Simulation summary

MgZn2O3 (P3m1), +4.5% biaxial strain in the (0001) plane, other dimensions held / mBJ / calculated smallest direct gap: 2.931 eV; vs experiment: MgZn2O3 (alloy, P63mc): band gap = 3.99 eV (film, optical transmission)
Al5 N6 Sc1 (P-4m2), +0.8% isotropic strain within the (110) plane / PBEsol / calculated smallest direct gap: 2.673 eV
Be2Cl3I (Cm) / CAM-B3LYP / calculated smallest direct gap: 9.348 eV
Mg1 Se3 Te1 Zn3 (Pm), with the lattice vectors of CdZn₃TeSe₃ / AM05 / calculated smallest direct gap: 1.129 eV
As1 Ga3 P2 (P-4m2) / HSE12 / calculated smallest direct gap: 2.373 eV
Ga2 N1 P1 (Pmn2₁) / HSE06 / calculated smallest direct gap: 0.349 eV
ScSeF (P63/mmc) / HSE06 / calculated smallest direct gap: 1.999 eV
C40 chromium disilicide (P6₂22) / B3LYP / calculated smallest direct gap: 1.920 eV; vs experiment: smallest direct gap = 0.67 eV (optical absorption)
Al5 As5 Ga1 Sb1 (P3m1), -4.5% biaxial strain in (0001), no Poisson relaxation / evGW0@r²SCAN / calculated smallest direct gap: 1.709 eV
C3 Sn2 Zr1 (Imm2) / GW (G₀W₀@r²SCAN) / calculated smallest direct gap: 1.685 eV
C1 K4 N4 Si1 (C2/m) / SCAN0 / calculated smallest direct gap: 3.300 eV
Be1 Br1 Cl2 Cs1 (Cc), [100] axis strained uniaxially by -1.2% / HSE06 / calculated smallest direct gap: 6.458 eV
rock-salt MgSe (Fm-3m) / PBEsol / calculated smallest direct gap: 2.502 eV; vs experiment: MgSe (zinc blende, F-43m): band gap = 4.05 eV (300 K)
SiGe (P4322) / WC / calculated smallest direct gap: 0.414 eV
Bi2 O4 Sr1 (C2/m) / HSE06+D3(BJ) / calculated smallest direct gap: 3.820 eV
Al1 F5 Li2 (P4/mmm) / sX-LDA (remark: doubtful: the cell isn't fully relaxed) / calculated smallest direct gap: 8.501 eV / hole mass (harmonic mean over directions): 2.394 m_e
As1 Cd1 Se1 Y1 (R3m) / WC / calculated smallest direct gap: 1.358 eV
spinel trihafnium tetranitride / WC / calculated smallest direct gap: 0.954 eV; vs experiment: Hf3N4 (I-43d): band gap = 1.8 eV (at an unstated temperature, by x-ray absorption and emission)
LuSi2TaO8 (I-4m2), on the lattice of LaSi2TaO8 / PBEsol / calculated smallest direct gap: 3.297 eV
Hg1 Li2 Se2 Si1 Te2 (Fmm2) / HSE06 / calculated smallest direct gap: 1.378 eV
As1 Bi3 Se6 (R3m) / rVV10 (remark: doubtful: the gap is so narrow that the bands may be crossed or inverted) / calculated smallest direct gap: 0.105 eV
ZnGeO₃ (zinc metagermanate) (R32) / PBEsol / calculated smallest direct gap: 1.818 eV
CdZn3Se2Te2 (Cm), +3.6% biaxial strain in the (001) plane, other dimensions held / GLLB-SC / calculated smallest direct gap: 0.885 eV
I4 In2 Se1 (I4/mmm) / HSE06 / calculated smallest direct gap: 1.896 eV
antiperovskite Ca₃SnO, [111] axis strained uniaxially by -4.5% / HSE06 / calculated smallest direct gap: 0.335 eV / energy relative to the unstrained cell: 19.36 meV/atom / uniaxial stress, positive in tension: -6.260 GPa
Cs1 Rb1 Te1 (P4/nmm) / HSE06 / calculated smallest direct gap: 2.628 eV
Pb2InTaO6 (P4/mmm) / r²SCANh / calculated smallest direct gap: 3.473 eV
tetragonal BaO2 (I4/mmm) / HSE06 / calculated smallest direct gap: 3.797 eV
InGaAl2N4 (I-42m), -1.2% biaxial strain in the (001) plane / evGW0@r²SCAN / calculated smallest direct gap: 3.419 eV
Al7 As2 Sb5 (R3m) / DD-RSH-CAM / calculated smallest direct gap: 1.048 eV
Ag1 C2 Na1 (P4/mmm) / HSE06 / calculated smallest direct gap: 2.840 eV
Al2 Ga1 P3 (Imm2), [100] axis strained uniaxially by -1% / HSE06 / calculated smallest direct gap: 2.574 eV